Calculated properties

Calculations on CsCl-type AuMg with LAK yield an average volume per atom of 18.2 Å³ per atom. As measured, AuMg (Pm-3m) has a volume of 17.48 Å³/atom (diffraction).
Calculations on AgCo (#187) with EAM (force field) yield an average volume per atom of 14.3 Å³ per atom.
With LDA, we obtain for PbSiCSn (#160) an average volume per atom of 20.0 Å³ per atom.
With r²SCAN+rVV10, we obtain for W4SSe7 (#8) an average volume per atom of 20.4 Å³ per atom.
With PET-OMAD-S (machine-learned potential), we obtain for barium hexafluorostannate (BaSnF6) (#148) an average volume per atom of 14.6 Å³ per atom.
With PBE, we obtain for PbTiBa2O6 (#38) (-1.5% (001) biaxial strain) an average volume per atom of 14.8 Å³ per atom.
Calculations on MoSi2-type Ti2Pd (I4/mmm) with MACE-MPA-0 (machine-learned potential) yield an average volume per atom of 16.0 Å³ per atom. In experiments on Ti2Pd (I4/mmm), the volume is 16.00 Å³/atom (diffraction).
With PET-MAD-S 1.6 (machine-learned potential), we obtain for Mo2W3Nb (#38) (uniaxial strain ε = +1.5% along [010]) an average volume per atom of 16.3 Å³ per atom.
With PBE, we obtain for β′-ZnAg (#221) (+2% (001) biaxial strain) an average volume per atom of 16.2 Å³ per atom. In experiments on unstrained ZnAg (Pm-3m), the volume is 15.72 Å³/atom (diffraction).
Calculations on Ge2Al2Te5 (#164) with LDA yield an average volume per atom of 26.0 Å³ per atom.
Calculations on Ir2ZnSi2 (P-3m1) with PBE yield an average volume per atom of 15.2 Å³ per atom.
Calculations on AlB2N3 (P3m1) with rev-vdW-DF2 yield an average volume per atom of 8.8 Å³ per atom.